Computed values

r2SCAN run on Y3Ir2In3 in No. 189 finished: volume per atom = 23 Å³/atom
r2SCAN run on Zr3V2Si3C in P63/mcm finished: volume per atom = 15 Å³/atom
r2SCAN run on Ca2TaN3 in No. 15 finished: volume per atom = 16 Å³/atom
r2SCAN run on chalcopyrite CaGeN2 finished: volume per atom = 13 Å³/atom
r2SCAN+rVV10 run on PbHg6Al8Te20 in No. 5 finished: volume per atom = 34 Å³/atom
r2SCAN run on YIr3 in No. 194 finished: volume per atom = 18 Å³/atom
r2SCAN+D4 run on Lu2HfS5 in P-1 finished: volume per atom = 24 Å³/atom
vdW-DF3-opt2 run on ZrS3 in No. 11 finished: volume per atom = 21 Å³/atom
r2SCAN run on RhCu9Al8 in No. 164 finished: volume per atom = 13 Å³/atom
HSE06 run on MgBe3S4 in P3m1 finished: volume per atom = 16 Å³/atom
r2SCAN+U run on CuTi16V7O40 in P-1 finished: volume per atom = 11 Å³/atom
HSEsol run on Ba24In16GaP31 in No. 1 finished: volume per atom = 29 Å³/atom
r2SCAN+rVV10 run on Ba2TaSbP2 in No. 62 finished: volume per atom = 32 Å³/atom
r2SCAN run on Li2Mg5Ga4Te12 in No. 7 finished: volume per atom = 32 Å³/atom
r2SCAN run on Th3Au3Pb4 in No. 220 finished: volume per atom = 27 Å³/atom
r2SCAN run on Mg4Cd3Se2S5 in No. 119 finished: volume per atom = 25 Å³/atom
r2SCAN run on La8YRu27Si17C in No. 38, NSP calculation finished: volume per atom = 16 Å³/atom
r2SCAN+rVV10 run on SrZn3O4 in No. 13 finished: volume per atom = 13 Å³/atom
r2SCAN+rVV10 run on TaMo3Se2S6 in No. 25 finished: volume per atom = 19 Å³/atom
r2SCAN+rVV10 run on Cu2SiSe3 in No. 36 finished: volume per atom = 20 Å³/atom
PBEsol run on Ta4Nb2PdTe in No. 63 finished: volume per atom = 19 Å³/atom
r2SCAN+rVV10 run on HgSO4 in Pmn21 finished: volume per atom = 13 Å³/atom [experiment: volume = 12.65 Å³/atom (diffraction)]
r2SCAN run on BaInI3 in No. 14 finished: volume per atom = 45 Å³/atom
r2SCAN+rVV10 run on Sr5Sb2As in No. 62 finished: volume per atom = 35 Å³/atom